PET-OMAD-S (machine-learned potential) gives LaY₅Sb₄As₂ (P1) an energy of formation of -1.28 eV per atom.
DFT-HSE06 predicts that a PtNiF₂(112̄0) slab (R3̄m) (8.4 Å thin film) (remark: doubtful: it includes the strain energy of another functional's geometry) has a surface energy of 0.41 J/m².
HSE03 gives a CaFeO₂Cl(100) slab (C2/m) (18.7 Å thin film) (remark: not the ground state; doubtful: this k-mesh is coarse for a metal) an electron affinity of 4.83 eV.
DFT-PBEsol gives the (001) surface of Sc4AsSe4 (I4/m) (5.4 Å film) a surface energy of 0.45 J/m².
PET-MAD-S 1.6 (machine-learned potential) gives the (10-11) surface of Pt2Sn5 (R-3m) (3.9 Å film) a surface energy of 0.61 J/m².
DFT-HSE06 gives the (11-20) surface of Pd2InGa (P63/mmc) (8.3 Å film) a work function of 4.41 eV.
DFT-r2SCAN gives a LiTlZnSe₂(010) slab (C2/m) (8.3 Å thin film) a calculated band gap of 2.39 eV.
DFT-HSE06 predicts that FrAlPo2 (C2/c) has a lattice constant a of 8.572 Å, a lattice constant b of 13.84 Å, a lattice constant c of 6.777 Å, a density of 6.016 g/cm³, a mean distance to the nearest neighbour of 3.080 Å and a β of the conventional cell of 113.5 °.
HISS predicts that a Sc₂NiGa(110) slab (P4/mmm) (6.8 Å thin film) has a work function of 3.78 eV.
DFT-r2SCAN gives the (001) surface of FeP4 (C2221) (10.9 Å film) a work function of 5.39 eV.
HSE06+D3 gives Hf₂ZrPt₂Se₁₀ (Cm) a volume of 24.5 Å³ per atom.
DFT-PBEsol predicts that Co substituting for Ru in NaBa3RuO6 (R-3c) (1 in 4) (remark: not the ground state) has a substitution energy of 1.54 eV.
DFT-HSE06 predicts that a neutral H monovacancy (VH) (next to 1 O) in K₂H₆CoP₂O₈ (C2/m) (simulation box of 38 atoms) (remark: doubtful) has a calculated widest gap near the Fermi level of 2.267 eV.
DFT-PBEsol gives TaMo₃ (P4/nmm) an energy of formation of -0.13 eV per atom.
Experiment gives La2CoPtO6 (P21/c) an ordered moment of 2.8 μB (monoclinic double perovskite, for Co, 12 K, neutron powder diffraction). DFT-r2SCAN gives La₂CoPtO₆ (P2₁/c) a shear modulus (Hill average) of 50.00 GPa, a Young's modulus (Hill average) of 136.7 GPa, a largest spin moment on one atom of 2.550 μB, a Poisson's ratio (Hill average) of 0.367, a longitudinal speed of sound in a polycrystal of 5.353 km/s and a transverse speed of sound in a polycrystal of 2.454 km/s.
DFT (LDA) predicts that a (001)-oriented film of aluminum (approximately 12 Å thick, with Cu on the outermost Al sites) has a work function of 4.47 eV.